Calculated properties

Ti₂Mo₂C₃P in P6₃/mmc | r²SCAN | total magnetic moment per atom: 0.00 μB/atom
TlF₃ in P6₃/m | HSE | total magnetic moment per atom: 0.00 μB/atom
BaMgSi in P6̄2m | r²SCAN | cell volume per atom: 28.7 Å³/atom [experimental value: BaMgSi (P4/nmm): volume = 27.88 Å³/atom (diffraction)]
Li₄WO₅ in I4/m | r²SCAN | bulk modulus B0: 92 GPa
Na₂Mg(SO₃)₂·2H₂O in P1̄ | r2SCAN+rVV10 | calculated energy gap: 5.54 eV
HfTaCo4Al2 in R-3m | r²SCAN | maximum local magnetic moment: 1.04 μB | saturation magnetic polarisation Js: 0.33 T | absolute spin polarisation at the Fermi level: 100 % | ferromagnetic stabilization energy relative to the lowest competing magnetic order: 12 meV per magnetic atom
RbNaSe in Pnma | r2SCAN+rVV10 | ρ: 3.54 g/cm³ | cohesive energy (E_coh): 2.86 eV atom⁻¹
thiogallate-type CdAl₂S₄ | HSE | calculated minimum direct band gap: 3.95 eV | ρ: 3.03 g/cm³ | decomposition energy ΔEd (compound minus competing phases): -34 meV per atom [experimental value: band gap = 4.2 eV (tetragonal, approximate), density = 3.06 g/cm³ (thiogallate)]
Gd2S3 in Pnma | r2SCAN+rVV10 | formation energy: -2.39 eV atom⁻¹
K₂AgCeBr₆ in Fm3̄m | r²SCAN | total magnetic moment per atom: 0.10 μB/atom
ordered Ni₂Ge₀.₅Si₀.₅ in Pmc2₁ | r²SCAN | formation energy: -0.39 eV atom⁻¹
Li₃CoFeO₅ in P2₁ | r2SCAN+U | ρ: 3.32 g/cm³ | decomposition energy ΔEd (compound minus competing phases): 92 meV per atom
Fe₂ZnGaAl₄ in Cmmm | r²SCAN (remark: the magnetic order is undecided) | maximum local magnetic moment: 1.36 μB | saturation magnetic polarisation Js: 0.00 T | ferromagnetic stabilization energy relative to the lowest competing magnetic order: -2 meV per magnetic atom
HfO2 in P4/nmm | optB86b-vdW | total magnetic moment per atom: 0.00 μB/atom
Cr₂IrB₂ in Cmmm, NSP calculation | r²SCAN | ρ: 11.15 g/cm³ | cohesive energy (E_coh): 5.58 eV atom⁻¹ | DOS at the Fermi level: 0.75 per eV per atom
BaCo₂Zn₂B in P4/mmm | r²SCAN | cell volume per atom: 16.5 Å³/atom
BaMn4SiSb2 in P4/mmm | r²SCAN | ρ: 5.53 g/cm³ | cohesive energy (E_coh): 3.59 eV atom⁻¹
VMn₂Co₃As₃ in Amm2 | r²SCAN | formation energy: -0.33 eV atom⁻¹
BiGaTe₂Se in P3m1 | HSE06+D3 | calculated energy gap: 0.75 eV
MnOCl in Pmmn | r2SCAN+rVV10 | formation energy: -1.79 eV atom⁻¹
Ru₂Al₃ in P3̄m1 | r²SCAN | elastic shear modulus: 75 GPa | E-modulus: 194 GPa
cubic EuF₂ | GGA-PBE | formation energy: -3.76 eV atom⁻¹ [experimental value: formation enthalpy = -1188 kJ/mol (298 K, Knudsen effusion with gas dissociation energy)]
RbFe(SO₄)₂ in C2/m | r²SCAN | formation energy: -1.68 eV atom⁻¹
RbOsCl6 in R-3 | r2SCANh | calculated energy gap: 2.17 eV